DFT results

Ce2GdO3 [P-3m1] was studied in DFT-PBEsol, where its single-crystal elastic constant C44 equals 121.4 GPa, its highest spin magnetic moment among all atomic sites equals 6.718 μ_B, its νH equals 0.262, its vL (polycrystal) equals 5.535 km s⁻¹, its transverse wave speed cT in a polycrystalline solid equals 3.142 km s⁻¹ and its θD from elastic constants equals 425.5 K.

Within SevenNet-l3i5 (machine-learned potential), hexagonal Ga2Mg4O7 [P63/mmc] is found to have a single-crystal elastic constant C44 of 49.82 GPa, a νH of 0.342, a vL (polycrystal) of 7.197 km s⁻¹, a transverse wave speed cT in a polycrystalline solid of 3.524 km s⁻¹ and a θD from elastic constants of 520.9 K.

cubic Pt [Fm-3m] was studied in DFT-PBEsol, where its single-crystal elastic constant C44 equals 84.23 GPa. In experiments on it, the C44 is 76.5 GPa (single crystal, 300 K).

trigonal SnGe3Si8 [P3m1] was studied in GFN1-xTB (tight binding), where its single-crystal elastic constant C44 equals 31.26 GPa.

Within MACE-MPA-0 (machine-learned potential), hexagonal V3Ti3GeSi2 [P-62m] is found to have a single-crystal elastic constant C44 of 107.3 GPa, a νH of 0.268, a vL (polycrystal) of 6.829 km s⁻¹, a transverse wave speed cT in a polycrystalline solid of 3.845 km s⁻¹ and a θD from elastic constants of 520.8 K.

Within PET-OMat-S (machine-learned potential), rhombohedral SrSbFeMnO6 [R3] is found to have a single-crystal elastic constant C44 of 64.50 GPa.

Within rev-vdW-DF2, pyrochroite H2MnO2 (remark: not the ground state) is found to have a single-crystal elastic constant C44 of 23.62 GPa, a highest spin magnetic moment among all atomic sites of 4.501 μ_B and a νH of 0.255. When it is measured, the ordered moment is 4.95 μB (powder, for Mn, low-temperature magnetic structure determination).

Within MACE-MPA-0 (machine-learned potential), hexagonal NbSi2 [P6222] (keeping the MoSi2 lattice) is found to have a single-crystal elastic constant C44 of 155.5 GPa, a νH of 0.275, a vL (polycrystal) of 9.475 km s⁻¹, a transverse wave speed cT in a polycrystalline solid of 5.280 km s⁻¹ and a θD from elastic constants of 735.6 K. As measured, unstrained NbSi2 (P6222) has a Poisson's ratio of 0.183 (single crystal, resonant ultrasound spectroscopy) and a Debye temperature of 579 K (calorimetric, low-temperature specific heat). As measured, unstrained NbSi2 (P6422) has a C44 of 145.3 GPa (single crystal, resonant ultrasound spectroscopy).

Within PET-OMat-S (machine-learned potential), IrCo2Ni [P-6m2] is found to have a single-crystal elastic constant C44 of 85.28 GPa, a νH of 0.281, a vL (polycrystal) of 5.198 km s⁻¹, a transverse wave speed cT in a polycrystalline solid of 2.871 km s⁻¹ and a θD from elastic constants of 415.0 K.

rhombohedral Sn2GaAgO6 [R3] was studied in SevenNet-0 (machine-learned potential), where its single-crystal elastic constant C44 equals 32.78 GPa, its νH equals 0.349, its vL (polycrystal) equals 5.402 km s⁻¹, its transverse wave speed cT in a polycrystalline solid equals 2.604 km s⁻¹ and its θD from elastic constants equals 377.3 K.

Within DFT-PBEsol, cubic Au [Fm-3m] is found to have a single-crystal elastic constant C44 of 34.94 GPa, a νH of 0.435, a vL (polycrystal) of 3.275 km s⁻¹, a transverse wave speed cT in a polycrystalline solid of 1.108 km s⁻¹ and a θD from elastic constants of 145.9 K. As measured, it has a C44 of 42 GPa (cubic, single crystal, 296.5 K), a Poisson's ratio of 0.42 (hard drawn), a longitudinal speed of sound of 3240 m/s, or 3.24 km/s (293 K, hard drawn), a transverse speed of sound of 1200 m/s (293 K, hard drawn) and a Debye temperature of 165 K (fcc).

Within PET-OMat-S (machine-learned potential), tetragonal BiCuAu [P4/nmm] (remark: doubtful: it relaxed to a cell whose proportions differ from the given one's by over 8%) is found to have a single-crystal elastic constant C44 of 22.51 GPa.

rhombohedral BiLi7O6 [R3] (keeping the Li7NbO6 lattice) was studied in PET-OMAD-S (machine-learned potential), where its single-crystal elastic constant C44 equals 69.66 GPa, its νH equals 0.268, its vL (polycrystal) equals 6.462 km s⁻¹, its transverse wave speed cT in a polycrystalline solid equals 3.640 km s⁻¹ and its θD from elastic constants equals 576.5 K.

Within SCAN, cubic ZrSnO3 [Pm-3m] is found to have a single-crystal elastic constant C44 of 60.74 GPa, a νH of 0.299, a vL (polycrystal) of 6.797 km s⁻¹, a transverse wave speed cT in a polycrystalline solid of 3.639 km s⁻¹ and a θD from elastic constants of 499.6 K.

Within DFT-PBE, cubic Ag [Fm-3m] is found to have a single-crystal elastic constant C44 of 41.56 GPa, a νH of 0.362, a vL (polycrystal) of 3.562 km s⁻¹, a transverse wave speed cT in a polycrystalline solid of 1.655 km s⁻¹ and a θD from elastic constants of 212.4 K. As measured, Ag (Fm-3m) has a C44 of 45.4 GPa (fcc, single crystal, 298 K, adiabatic), a Poisson's ratio of 0.38 (bulk), a longitudinal speed of sound of 3.7 km/s, a transverse speed of sound of 1.66 km/s (polycrystal) and a Debye temperature of 220 K (fcc).

rhombohedral Nb2Hf2C3N [R3m] was studied in PET-MAD-S 1.6 (machine-learned potential), where its single-crystal elastic constant C44 equals 183.8 GPa.

Within PET-OMAD-S (machine-learned potential), trigonal HgSrBaP2 [P3m1] is found to have a single-crystal elastic constant C44 of 25.80 GPa.

Within DFT (r2SCAN), B1 NbC is found to have a single-crystal elastic constant C44 of 170.9 GPa, a νH of 0.232, a vL (polycrystal) of 8.745 km s⁻¹, a transverse wave speed cT in a polycrystalline solid of 5.167 km s⁻¹ and a θD from elastic constants of 756.1 K. Measurements on it find a C44 of 150 GPa (rock salt, single crystal), a Poisson's ratio of 0.21 (fcc) and a Debye temperature of 637 K (NaCl type, 298 K, diffraction, X-ray Debye-Waller factors).

cubic Ag4I3Cl [Pm-3m] was studied in DFT-PBE, where its single-crystal elastic constant C44 equals 8.92 GPa, its νH equals 0.373, its vL (polycrystal) equals 2.804 km s⁻¹, its transverse wave speed cT in a polycrystalline solid equals 1.263 km s⁻¹ and its θD from elastic constants equals 140.2 K.

rhombohedral Al2Ga5ScO12 [R3] was studied in MACE-MPA-0 (machine-learned potential), where its single-crystal elastic constant C44 equals 81.84 GPa, its νH equals 0.301, its vL (polycrystal) equals 7.765 km s⁻¹, its transverse wave speed cT in a polycrystalline solid equals 4.140 km s⁻¹ and its θD from elastic constants equals 641.5 K.

Within PET-OMat-S (machine-learned potential), hexagonal CuNb [P63/mmc] is found to have a single-crystal elastic constant C44 of 59.16 GPa and a νH of 0.404.

Hg2SSe [R-3m] was studied in PET-MAD-S 1.6 (machine-learned potential), where its single-crystal elastic constant C44 equals 13.43 GPa, its νH equals 0.392, its vL (polycrystal) equals 3.011 km s⁻¹, its transverse wave speed cT in a polycrystalline solid equals 1.271 km s⁻¹ and its θD from elastic constants equals 151.5 K.

Within SevenNet-l3i5 (machine-learned potential), rhombohedral Co6RuFeSi8 [R3] is found to have a single-crystal elastic constant C44 of 66.96 GPa, a νH of 0.339, a vL (polycrystal) of 6.610 km s⁻¹, a transverse wave speed cT in a polycrystalline solid of 3.264 km s⁻¹ and a θD from elastic constants of 487.2 K.

Within PET-OMat-S (machine-learned potential), tetragonal V2Ti2CN [I-4m2] is found to have a single-crystal elastic constant C44 of 58.62 GPa.